Computed values

crystal, space group, system, functional, calculated largest eigenvalue gap in the neighborhood of the Fermi level [eV], calculated energy of the lowest unoccupied state relative to the highest occupied state [eV], measured
Zn2STe, P3m1, "neutral Te-on-S antisite, 36-atom cell", vdW-DF-cx, 0.591, 0.591, undoped ZnS0.5Te0.5 (alloy): band gap 2.36 eV
gamma-LiAlO2, -, "neutral Al on the Li site (Al(Li)), 32-atom simulation cell", DFT (PBEsol), 3.233, 1.506, -
Mo2SBr2, No. 63, -, HSE06@PBE, 1.825, 1.825, "band gap 1.64 eV (292 K, scanning tunnelling spectroscopy)"
Si2GeO6, No. 5, "neutral Cu interstitial defect (Cu(i)), 54-atom simulation cell", DFT (r2SCAN), 2.497, 0.000, -
Ge6Si, No. 8, -, DFT (PBEsol), 0.248, 0.248, -
GeSiN2O, No. 9, -, HSE06@PBE, 5.248, 5.248, -
Zn5S3Se2, No. 8, "neutral S on the Se site (S(Se)) (site 2 of 2), 30-atom simulation cell", DFT (PBE), 1.413, 1.413, -
HgZnTe2, No. 156, "neutral Hg on the Te site (Hg(Te)) (next to 3 Hg and 1 Zn), 36-atom simulation cell", PBE0, 1.761, 1.761, -
InAl3N4, No. 156, -, DFT (LDA), 1.496, 1.496, -
K2WO4, No. 12, -, HSEsol, 6.098, 6.098, -
Ge5Si3, No. 1, "neutral Si on the Ge site (Si(Ge)) (site 7 of 10), 32-atom simulation cell", HSE06@PBE, 0.839, 0.839, -
rutile-type SiO2, -, "neutral O vacancy (V(O)), 24-atom simulation cell", DFT (PBEsol), 3.430, 3.430, "undoped SiO2 (P42/mnm): optical gap 8.75 eV (single crystal, 290 K, optical absorption threshold)"